Computed values

GGA-PBEsol run on cubic boron arsenide finished: V/N = 13.6 A^3/atom [experiment: volume 13.63 Å³/atom (diffraction)]
PBEsol+D3(BJ) run on K2GaF5 in P4/mmm finished: V/N = 16.4 A^3/atom
r²SCAN run on MgLiVO4 in Cmcm, pressurized to 10 GPa finished: V/N = 9.9 A^3/atom [experiment: MgLiVO4 (Cmcm) at ambient pressure: volume 10.80 Å³/atom (293 K, diffraction)]
rVV10 run on Hf2ZrTeS4Se in Cm finished: V/N = 25.2 A^3/atom